Task: estimate the GGA-PBEsol result for trigonal KNaSbH [No. 156].
Answer: average electron effective mass 0.24 m0

Task: estimate the GGA-PBEsol result for orthorhombic ZrV₂GaN [No. 63].
Answer: average volume per atom 13.2 Å³ per atom

Q: What does r²SCAN give for orthorhombic BeSnPAs [No. 24]?
A: The average volume per atom is 21.0 Å³ per atom.

Q: What does r2SCAN+D3(BJ)-ATM+SOC give for trigonal Cu₂ThSb₂ [No. 164]?
A: The formation enthalpy is -0.45 eV atom⁻¹.

Task: estimate the r2SCAN+rVV10 result for orthorhombic CrNbC₂ [No. 25].
Answer: formation enthalpy 0.02 eV atom⁻¹

Task: estimate the PET-MAD-S 1.6 (machine-learned potential) result for BaMg4Ge2Si [P4/mmm].
Answer: formation enthalpy -0.44 eV atom⁻¹

Q: What does rVV10 give for cubic CrCo₃ [No. 221]?
A: The formation enthalpy is 0.05 eV atom⁻¹.

Task: estimate the r²SCAN result for TiPt6Pd [P4/mmm] (+1% biaxial strain in the (001) plane).
Answer: wavenumber of the lowest-lying optical phonon at the Brillouin zone centre (negative if imaginary) 86.78 1/cm

Measurements on unstrained Cu3AsS4 (Pmn21) find a volume of 18.27 Å³/atom (diffraction).
Task: estimate the MACE-MPA-0 (machine-learned potential) result for enargite Cu₃AsS₄ (-0.5% biaxial strain in the (100) plane).
Answer: average volume per atom 18.5 Å³ per atom

Task: estimate the r²SCAN result for tetragonal TaCo₂B₂ [No. 139] (-0.75% biaxial strain in the (110) plane).
Answer: lattice constant a 3.348 Å, length of lattice vector c 8.359 Å, crystallographic density Dx 11.36 g/cm^3, avg. NN distance rNN 2.052 Å, distance from tantalum to the closest atom in its first coordination shell 2.524 Å and first-shell Ta bond distance (max.) 2.677 Å

Q: What does r2SCAN+rVV10 give for tetragonal Al₃AsSb₂ [No. 119]?
A: The calculated minimum vertical band gap is 1.274 eV.

Q: What does r²SCAN give for rhombohedral TlLaSTe [No. 160]?
A: The average volume per atom is 33.7 Å³ per atom.

Measurements on unstrained Pb3O4 (minium, P42/mbc) find a refractive index of 2.4 (at 589 nm).
Task: estimate the GGA-PBEsol result for orthorhombic Pb₃O₄ [No. 55] (+3% uniaxial strain along [010]).
Answer: wavenumber of the lowest-lying optical phonon at the Brillouin zone centre (negative if imaginary) 29.33 1/cm, mean high-frequency relative permittivity 6.835 and static refractive index n(0) averaged over directions 2.615

Q: What does HSE give for trigonal SrCa₂As₂ [No. 164]?
A: The calculated bandgap energy is 2.20 eV.

Task: estimate the GGA-PBEsol result for tetragonal Na₂InGaSe₄ [No. 82].
Answer: θD from elastic constants 153.1 K

Task: estimate the PBEsol+DMFT result for Fe2Co [I4/mmm].
Answer: largest lasting magnetic moment of any d shell in the paramagnetic regime 2.135 μ_B and largest unscreened (instantaneous) d-shell local moment 2.532 μ_B

Q: What does SOGGA give for tetragonal ZnSnSb₂ [No. 122] (-3% uniaxial strain along [110])?
A: The average volume per atom is 30.3 Å³ per atom.

Q: What does r²SCAN give for cubic IrCu₇ [No. 225]?
A: The DOS near EF (about ±0.2 eV) is 0.438 states/eV per atom.

Task: estimate the r²SCAN result for tetragonal In₃BP₄ [No. 115].
Answer: formation enthalpy -0.10 eV atom⁻¹

Task: estimate the DFT-LDA result for orthorhombic Be₂PdO₄ [No. 65].
Answer: average electron effective mass 0.63 m0

Q: What does r²SCAN give for orthorhombic CuAl₃ [No. 59]?
A: The DOS near EF (about ±0.2 eV) is 0.283 states/eV per atom.

Q: What does GGA-PBEsol give for cubic KNaCaSn [No. 216]?
A: The formation enthalpy is -0.29 eV atom⁻¹.

Q: What does SCAN give for rhombohedral RbOsF₆ [No. 166]?
A: The magnetic moment per atom is 0.38 μ_B/atom.

When SiC (3-layer polytype, F-43m) at ambient pressure is measured, the highest zone-centre phonon is 795 cm⁻¹ (Raman).
Q: What does r²SCAN give for orthorhombic SiC [No. 58] (at 3 GPa) (remark: without LO-TO splitting)?
A: The top zone-centre optical mode is 929 1/cm.

Task: estimate the GGA-PBEsol result for rhombohedral MgAl₂SnO₆ [No. 146] (+0.5% biaxial strain in the (0001) plane).
Answer: static εr 11.4

Task: estimate the GGA-PBEsol result for cubic ZrAuCu₄ [No. 216].
Answer: average volume per atom 13.6 Å³ per atom

Task: estimate the GGA-PBEsol result for rhombohedral PtPd₃ [No. 166].
Answer: wavenumber of the lowest-lying optical phonon at the Brillouin zone centre (negative if imaginary) 60.47 1/cm

Q: What does DFT-LDA give for tetragonal TiNi₃Zn₂ [No. 123]?
A: The average volume per atom is 11.5 Å³ per atom.

Task: estimate the GGA-PBEsol result for monoclinic Tl₂SrPb₂Se₄ [No. 12] (remark: without LO-TO splitting).
Answer: top zone-centre optical mode 167 1/cm

Task: estimate the HSE result for rhombohedral GaAl₄P₅ [No. 160] (on the lattice of GaAl4As5).
Answer: calculated minimum vertical band gap 2.478 eV

Task: estimate the r²SCAN result for orthorhombic BaSn₂F₆ [No. 71] (remark: doubtful).
Answer: directional harmonic mean hole mass ⟨1/mh*⟩⁻¹ 1.877 m0

Measurements on VPt3 (phase not stated) find an ordered moment of 1 μB (for V, 1.7 K, atomically ordered).
Task: estimate the GGA-PBEsol result for D022 VPt₃ [No. 139].
Answer: DOS near EF (about ±0.2 eV) 0.934 states/eV per atom, mean magnitude of the group velocity on the Fermi surface 3.069 10⁵ m/s, spin polarization P close to the Fermi level 26.02 % and highest spin moment of any atom 0.504 μ_B